First-principles data

1. trigonal ordered TlGaS0.75Se1.25 (#156): optB86b-vdW calculated band gap 0.00 eV
2. monoclinic ordered In0.8Ga0.2P0.2Sb0.8 (#8), (010) plane strained biaxially by +2%: DFT-PBE calculated band gap 0.00 eV
3. NbW2CN2 (P3m1), at 2 GPa: DFT-PBE calculated band gap 0.00 eV
4. tetragonal Ag2NiGeTe4 (#121): WC calculated band gap 0.00 eV
5. monoclinic WZr2TiSi4 (#6): revPBE calculated band gap 0.00 eV
6. tetragonal ordered Ta0.5Nb0.5C (#123), (110) plane strained biaxially by +1%: optB88-vdW calculated band gap 0.00 eV
7. GeBi2Te4 (R3m), on the lattice of GeIn2Te4: rev-vdW-DF2 calculated band gap 0.20 eV [measured: unstrained GeBi2Te4 (R-3m): band gap = 0.18 eV]
8. L11 CoPt (#166), -4.5% [0001] uniaxial strain: DFT-PBE calculated band gap 0.00 eV [measured: unstrained CoPt (phase not stated): band gap = 0 eV (metallic, no gap)]
9. GaAl2N3 (Cm), Cm order with 50% unlike pairs: HSE03 calculated band gap 4.28 eV [measured: GaAl2N3 (alloy, P63mc): band gap = 4.87 eV (film, optical transmittance and reflectance)]
10. ScNbMo2Fe2 (Imm2), -0.5% uniaxial strain along [010]: PW91 calculated band gap 0.00 eV
11. monoclinic Li4CuCoO4 (#10), (001) plane strained biaxially by +1%: DFT-PBE calculated band gap 0.00 eV
12. trigonal Ga2AlAs3 (#156): GW (G₀W₀@LDA) calculated band gap 1.40 eV
13. AgNO3 (R3m), on the lattice of KNO3: LAK (remark: doubtful: it relaxed to a cell whose proportions differ from the given one's by over 8%) calculated band gap 2.55 eV
14. orthorhombic sodium metasilicate (Na2SiO3) (#36), (010) plane strained biaxially by +2%: DFT-PBEsol calculated band gap 3.78 eV
15. orthorhombic Ba3Ti2SnO9 (#65), +2.4% [100] uniaxial strain: DFT (r2SCAN) calculated band gap 2.57 eV
16. orthorhombic ordered Si0.5Sn0.5 (#44): PW91 calculated band gap 0.00 eV